Computed values

ScAlO3 in P21/m, +3% biaxial strain in the (100) plane
functional: SCAN0
calculated band gap: 7.48 eV

Pt2CuB in P-3m1, #164
functional: r²SCAN
elastic Debye temperature: 237.5 K

TaWSe3S in Pm, #6, biaxial ε_∥ = -1.5%, (001) plane
functional: r²SCAN+D3(BJ)
volume: 20.0 Å³ per atom

BaAu2PbTe4 in I222, #23, same cell size and shape as BaAu2GeTe4
functional: r²SCAN
mean distance to the nearest neighbour: 2.771 Å
mean distance from the Pb site to its 4 nearest neighbours: 2.884 Å

CaAg2Te2 in P-3m1, #164
functional: WC
bulk modulus: 54 GPa

MgLa2TiO6 in R-3, #148
functional: LDA+U
remark: without LO-TO splitting
highest zone-center phonon frequency: 740 cm⁻¹
experiment: MgLa2TiO6 (P21/c): highest zone-centre phonon 722.2 cm⁻¹ (powder, Raman)

InAl2P2As in I-4m2, #119, uniaxial [110] strain of -1.2%
functional: MVS
calculated smallest direct gap: 2.417 eV

In6P3AsSb2 in P3m1, #156
functional: r²SCAN
remark: without LO-TO splitting
highest zone-center phonon frequency: 318 cm⁻¹

BaSr2Cd in I4/mmm, #139
functional: GGA-PBEsol
density of states within about 0.2 eV of the Fermi level: 0.948 states/eV per atom
shear modulus (Hill average): 10.64 GPa
Young's modulus (Hill average): 26.15 GPa
elastic constant C11: 29.45 GPa
elastic constant C12: 9.12 GPa
elastic constant C13: 11.35 GPa

CdPtNiPb in F-43m, #216
functional: r²SCAN-L
formation energy: 0.03 eV per atom

γ-TiCu, biaxial ε_∥ = -2.4%, (100) plane
functional: r²SCAN
lowest optical phonon at the zone centre (negative if imaginary): 178.1 cm⁻¹

SrPtSi2 in R-3m, #166
functional: HISS
density of states within about 0.2 eV of the Fermi level: 0.238 states/eV per atom
mean Fermi velocity: 8.570 10⁵ m/s